Simulation summary

r2SCAN predicts that Y<sub>4</sub>Ru<sub>3</sub>Rh in Pmmm, orthorhombic has an optical absorption per unit volume of a small spherical particle in water between 400 and 700 nm of 20 μm²/μm³ and an optical absorption per unit volume of a small spherical particle in water between 700 and 1350 nm of 8.0 μm²/μm³.

r2SCAN predicts that RhGeO<sub>4</sub> in I4<sub>1</sub>md, tetragonal has a reflectivity (450 nm) of 20 %, a reflectivity (550 nm) of 21 %, a reflectivity (633 nm) of 20 % and a reflectivity (650 nm) of 19 %.

r2SCAN predicts that NiIn<sub>6</sub> in P4/mmm, tetragonal (remark: elastically unstable) has a crystal density of 7.59 g/cm³.

r²SCAN shifted to the HSE06 gap predicts that BaWO<sub>4</sub> in P2<sub>1</sub>/m, monoclinic has a refractive index n (λ → ∞) of 2.08, an electronic contribution to the dielectric constant of 4.31, a 589 nm refractive index of 2.13, a zero-frequency electronic birefringence Δn(0) of 0.152, an optical anisotropy Δn (589 nm) of 0.174 and a constringence of 26. Experimentally, BaWO4 (I41/a) has a refractive index of 1.84.